Task: estimate the r²SCAN result for Li3TaO4 (P2/c).
Answer: rate of change of the band gap with pressure 2.2 meV/GPa, theoretical hydrostatic deformation potential of the gap (dE_g/dlnV) -0.22 eV, theoretical direct-gap volume deformation potential aV 0.18 eV and bulk modulus 100 GPa

Task: estimate the r2SCAN+U result for LaCrO4 (I41/amd).
Answer: rate of change of the band gap with pressure 0.9 meV/GPa, theoretical hydrostatic deformation potential of the gap (dE_g/dlnV) -0.09 eV, theoretical direct-gap volume deformation potential aV -0.09 eV, d ln μ/d ln V of the magnetic moment μ 0.17 and bulk modulus 109 GPa

Q: What does r2SCAN+rVV10 give for Ba3SrCa2Te6 (C2/m)?
A: The rate of change of the band gap with pressure is -67.7 meV/GPa, the theoretical hydrostatic deformation potential of the gap (dE_g/dlnV) is 2.42 eV, the theoretical direct-gap volume deformation potential aV is 2.20 eV and the bulk modulus is 35.7 GPa.

Q: What does r²SCAN give for La(SeO4)F (C2/m)?
A: The rate of change of the band gap with pressure is 80.2 meV/GPa, the theoretical hydrostatic deformation potential of the gap (dE_g/dlnV) is -4.40 eV, the theoretical direct-gap volume deformation potential aV is -4.40 eV and the bulk modulus is 54.8 GPa.

Q: What does r²SCAN give for In7GaO12 (C2/c)?
A: The rate of change of the band gap with pressure is 33.5 meV/GPa, the theoretical hydrostatic deformation potential of the gap (dE_g/dlnV) is -5.78 eV, the theoretical direct-gap volume deformation potential aV is -5.68 eV and the bulk modulus is 172 GPa.

Q: What does r²SCAN give for ScAl3C3 (P63/mmc)?
A: The rate of change of the band gap with pressure is -6.3 meV/GPa, the theoretical hydrostatic deformation potential of the gap (dE_g/dlnV) is 1.11 eV, the theoretical direct-gap volume deformation potential aV is 0.19 eV and the bulk modulus is 176 GPa.

Q: What does r²SCAN give for MgMnN2 (R-3m)?
A: The rate of change of the band gap with pressure is 4.8 meV/GPa, the theoretical hydrostatic deformation potential of the gap (dE_g/dlnV) is -1.04 eV, the theoretical direct-gap volume deformation potential aV is -1.12 eV, the d ln μ/d ln V of the magnetic moment μ is 0.53 and the bulk modulus is 218 GPa.

Q: What does r2SCAN+rVV10 give for C8H8BrNO2 (P21)?
A: The rate of change of the band gap with pressure is -16.9 meV/GPa, the theoretical hydrostatic deformation potential of the gap (dE_g/dlnV) is 0.20 eV, the theoretical direct-gap volume deformation potential aV is 0.55 eV and the bulk modulus is 11.7 GPa.

Q: What does r²SCAN give for Ba2LaRuO6 (R-3)?
A: The rate of change of the band gap with pressure is -4.8 meV/GPa, the theoretical hydrostatic deformation potential of the gap (dE_g/dlnV) is 0.63 eV, the theoretical direct-gap volume deformation potential aV is 0.96 eV, the d ln μ/d ln V of the magnetic moment μ is 0.11 and the bulk modulus is 132 GPa.

Task: estimate the r²SCAN result for Mg3ZnO4 (P-43m).
Answer: rate of change of the band gap with pressure 33.5 meV/GPa, theoretical hydrostatic deformation potential of the gap (dE_g/dlnV) -4.39 eV, theoretical direct-gap volume deformation potential aV -4.40 eV and bulk modulus 131 GPa

Task: estimate the r2SCAN+U result for CaMnSi2O6 (C2/c).
Answer: rate of change of the band gap with pressure -11.1 meV/GPa, theoretical hydrostatic deformation potential of the gap (dE_g/dlnV) 1.12 eV, theoretical direct-gap volume deformation potential aV -0.89 eV, d ln μ/d ln V of the magnetic moment μ 0.07 and bulk modulus 101 GPa
Experiment gives it a bulk modulus of 97.3 GPa (single crystal, high-pressure single-crystal X-ray diffraction).

Task: estimate the r2SCAN+U result for α-MnMoO4.
Answer: rate of change of the band gap with pressure -80.4 meV/GPa, theoretical hydrostatic deformation potential of the gap (dE_g/dlnV) 6.86 eV, theoretical direct-gap volume deformation potential aV 6.58 eV, d ln μ/d ln V of the magnetic moment μ 0.11 and bulk modulus 85.4 GPa

Q: What does r²SCAN give for BeZnGe2As4 (I-4)?
A: The rate of change of the band gap with pressure is 25.9 meV/GPa, the theoretical hydrostatic deformation potential of the gap (dE_g/dlnV) is -1.89 eV and the bulk modulus is 73.3 GPa.

Q: What does r2SCAN+rVV10 give for rocksalt PbSe?
A: The rate of change of the band gap with pressure is -62.9 meV/GPa, the theoretical hydrostatic deformation potential of the gap (dE_g/dlnV) is 3.42 eV, the theoretical direct-gap volume deformation potential aV is 3.42 eV and the bulk modulus is 54.4 GPa.
When it is measured, the pressure slope of the gap is -86 meV/GPa (300 K, direct gap) and the bulk modulus is 47.7 GPa (cubic, from single-crystal elastic constants).

Task: estimate the r²SCAN result for Cs2Cu2P6O18·8H2O (P-1).
Answer: rate of change of the band gap with pressure -62.5 meV/GPa, theoretical hydrostatic deformation potential of the gap (dE_g/dlnV) 1.36 eV, theoretical direct-gap volume deformation potential aV 1.36 eV and bulk modulus 21.7 GPa

Q: What does r2SCAN+U give for Sr2V3O9 (P21/c)?
A: The rate of change of the band gap with pressure is -26.0 meV/GPa, the theoretical hydrostatic deformation potential of the gap (dE_g/dlnV) is 2.26 eV, the theoretical direct-gap volume deformation potential aV is 2.26 eV, the d ln μ/d ln V of the magnetic moment μ is 0.23 and the bulk modulus is 86.9 GPa.

Q: What does r2SCAN+U give for TlFe3(SO4)2(OH)6 (R-3m)?
A: The rate of change of the band gap with pressure is -103 meV/GPa, the theoretical hydrostatic deformation potential of the gap (dE_g/dlnV) is 4.62 eV, the theoretical direct-gap volume deformation potential aV is 4.90 eV, the d ln μ/d ln V of the magnetic moment μ is 0.04 and the bulk modulus is 44.9 GPa.

Q: What does r2SCAN+rVV10 give for YAg3Sc2Te6 (C2/m)?
A: The rate of change of the band gap with pressure is -40.6 meV/GPa, the theoretical hydrostatic deformation potential of the gap (dE_g/dlnV) is 2.32 eV, the theoretical direct-gap volume deformation potential aV is 1.73 eV and the bulk modulus is 57.0 GPa.

Q: What does r²SCAN give for CuInSb2S5 (Cmc2_1)?
A: The rate of change of the band gap with pressure is -21.5 meV/GPa, the theoretical hydrostatic deformation potential of the gap (dE_g/dlnV) is 0.74 eV, the theoretical direct-gap volume deformation potential aV is 0.74 eV and the bulk modulus is 34.3 GPa.

Q: What does r²SCAN give for YOF (Pbca)?
A: The rate of change of the band gap with pressure is 9.5 meV/GPa, the theoretical hydrostatic deformation potential of the gap (dE_g/dlnV) is -1.37 eV, the theoretical direct-gap volume deformation potential aV is -1.37 eV and the bulk modulus is 144 GPa.

Q: What does r2SCAN+rVV10 give for Ba2BiInS5 (Cmc2_1)?
A: The rate of change of the band gap with pressure is -11.8 meV/GPa, the theoretical hydrostatic deformation potential of the gap (dE_g/dlnV) is 0.54 eV, the theoretical direct-gap volume deformation potential aV is -0.28 eV and the bulk modulus is 45.2 GPa.

Task: estimate the r²SCAN result for GdTaO4 (Cmc21).
Answer: rate of change of the band gap with pressure 13.5 meV/GPa, theoretical hydrostatic deformation potential of the gap (dE_g/dlnV) -1.39 eV, theoretical direct-gap volume deformation potential aV 1.53 eV, d ln μ/d ln V of the magnetic moment μ 0.01 and bulk modulus 103 GPa

Q: What does r²SCAN give for K2OsO2Cl4 (I4/mmm)?
A: The rate of change of the band gap with pressure is -66.2 meV/GPa, the theoretical hydrostatic deformation potential of the gap (dE_g/dlnV) is 0.96 eV, the theoretical direct-gap volume deformation potential aV is 0.96 eV and the bulk modulus is 14.5 GPa.

Q: What does r2SCAN+U give for NbVO4 (I4_1md)?
A: The rate of change of the band gap with pressure is -11.5 meV/GPa, the theoretical hydrostatic deformation potential of the gap (dE_g/dlnV) is 2.56 eV, the theoretical direct-gap volume deformation potential aV is 2.44 eV, the d ln μ/d ln V of the magnetic moment μ is 0.13 and the bulk modulus is 222 GPa.